Crystal, Symmetry, Case, Functional, Remark, Result, observed
orthorhombic tridymite (silica), "C222_1, #20", "(110) surface plane, 4.4 Å film", PBE, -, calculated smallest valence-to-conduction band gap at the same k-point 5.438 eV, "bulk SiO2 (P42/mnm): optical gap 8.75 eV (single crystal, 290 K, optical absorption threshold)"
rhombohedral SiGe, "R-3m, #166", "In on the Si site, 1 in 14", mBJ, -, calculated widest band gap in the vicinity of the Fermi level 0.847 eV; calculated gap between the highest occupied and lowest unoccupied levels 0.000 eV, "Si0.5Ge0.5 (alloy, amorphous): optical gap 1.43 eV (film, hydrogenated a-Si,Ge:H, about 50 at.% Ge, magnetron sputtered, Tauc plot)"
monoclinic Ge7Si3, "Cm, #8", "neutral missing Ge atom (site 6 of 7), 30-atom cell, Si-rich", PBEsol, doubtful, defect formation energy 2.22 eV, -
tetragonal BaLiTeF, "P4/nmm, #129", "(100) surface plane, 8.9 Å film", SevenNet-l3i5+D3(BJ) (machine-learned potential), -, surface energy 0.67 J m⁻², -
rhombohedral Al2PAs, "R3m, #160", -, PBEsol, doubtful: it includes the strain energy of another functional's geometry, formation enthalpy -0.50 eV per atom, -
2H-silicon carbide, "P6_3mc, #186", "(11-20) surface plane, 6.2 Å film, hydrogen-capped", r2SCAN, -, electron affinity 1.63 eV, -
monoclinic Al5PAs2Sb2, "Cm, #8", "neutral missing Al atom (next to 1 As, 1 P and 2 Sb), 30-atom cell, from the pure elements", r2SCAN, doubtful: it includes the strain energy of another functional's geometry, defect formation energy 3.57 eV, -
bcc lithium, -, "(110) surface plane, 7.3 Å film", r2SCAN, -, density of electronic states g(E) within roughly 0.2 eV on either side of the Fermi level 0.479 states/eV per atom, -
theta-alumina, -, "(100) surface plane, 17.2 Å film", PBE, -, electron affinity 2.57 eV, Al2O3 (amorphous): electron affinity 3 eV
Co2Pd, P-3m1, "(11-20) surface, 6.6 Å film", MACE-MPA-0 (machine-learned potential), -, surface energy 1.81 J m⁻², -
cubic MnCo, "Pm-3m, #221", "(110) surface plane, 9.9 Å film", PBEsol, -, net magnetization 2.00 μB/atom, -
monoclinic TlInBi2F8, "Cm, #8", -, mBJ, doubtful, conduction-band effective mass 0.99 m_e, -
trigonal Ta6C2N, "P312, #149", -, PBE, -, incompressibility 275 GPa, -
B20 nickel monosilicide, -, "(001) surface plane, 9.0 Å film", r2SCAN, -, workfunction 4.80 eV, NiSi (Pnma): work function 4.84 eV (approximate value)
monoclinic In3PAs2, "C2, #5", "(100) surface plane, 6.3 Å film", LDA, -, ionization energy 5.14 eV, -
tetragonal Li2PbGeS4, "I-42m, #121", "(100) surface plane, 16.2 Å film", PBEsol, -, surface energy 0.42 J m⁻², -
Mg5Se2Te3, C2/m, "(100) surface, 13.7 Å film", PBEsol+D3, -, ionization energy 5.21 eV, -
orthorhombic rhodium germanide, -, -, PBEsol, -, density of electronic states g(E) within roughly 0.2 eV on either side of the Fermi level 0.434 states/eV per atom, -
Au4Ag, R-3m, "(10-11) surface, 5.0 Å film", EAM (force field), -, surface energy 1.04 J m⁻², -
orthorhombic TiNbSi4, "Amm2, #38", "(010) surface plane, 7.0 Å film", PBEsol, -, surface energy 2.06 J m⁻², -
Li2PdH4, I4/mmm, "(101) surface, 11.0 Å film", HSE06, -, electron affinity 3.44 eV, -
HfTiSi2C4, P3m1, -, rev-vdW-DF2, -, hole eff. mass (directional harmonic avg.) 1.905 m_e, -
LaLuSc2Al4O12, C2/m, -, optB88-vdW, -, conduction-band effective mass 1.25 m_e, -
trigonal WMo3N4, "P-3m1, #164", "Nb on the W site, 1 in 4", PBEsol, -, density of electronic states g(E) within roughly 0.4 eV on either side of the Fermi level 0.402 states/eV per atom, -
monoclinic Pd2GeSi, "P2_1/m, #11", "(001) surface plane, 18.9 Å film", PBE, -, surface energy 1.10 J m⁻², -
monoclinic K4Se5S, "Cm, #8", -, r2SCAN+D3(BJ), doubtful, εs 7.8, -
monoclinic tungsten diphosphide, -, "(100) surface plane, 3.7 Å film", r2SCAN, -, workfunction 4.72 eV, -
trigonal TiMo3C2N2, "P-3m1, #164", "(11-20) surface plane, 5.7 Å film", LDA, -, density of electronic states g(E) within roughly 0.2 eV on either side of the Fermi level 0.562 states/eV per atom, -
trigonal W2SSe3, "P3m1, #156", "neutral missing Se atom (site 3 of 3), 24-atom cell", PBE+D3(BJ), -, mean outward NN displacement Δr around the defect -0.064 Å; largest displacement magnitude among host-lattice atoms 0.078 Å, -
CoRhAl, P3m1, "(11-20) surface, 5.4 Å film", SevenNet-0 (machine-learned potential), -, surface energy 1.61 J m⁻², -
monoclinic Al12As9SbP2, "Pm, #6", -, PBE, -, hole eff. mass (directional harmonic avg.) 0.259 m_e; excess enthalpy over a mechanical mixture of Pmm2 Al4As3Sb and Pmm2 Al4As3P 4.046 meV atom⁻¹, -
orthorhombic PtPd2Ni3Si3, "Amm2, #38", "(010) surface plane, 21.3 Å film", PBE, -, surface energy 1.64 J m⁻², -